formula  space group  case  observed  functional  remark  result
Na2ZnSi2O6  Fdd2, orthorhombic  uniaxially strained by +2.25% along [010], zero transverse strain  -  PBE  -  calculated band-gap energy 3.77 eV
hcp Rh  -  1.5 GPa  Rh (Fm-3m) at ambient pressure: volume 13.75 Å³/atom (diffraction)  GFN1-xTB (tight binding)  -  atomic volume 14.3 Å3/atom
Li2CoTiO4  P1, triclinic  P1 ordered phase  -  MACE-MPA-0 (machine-learned potential)  not the ground state  B_0 112 GPa
CeHfO4  C2/c, monoclinic  -  -  PBEsol  doubtful  CBM effective mass 7.00 m_0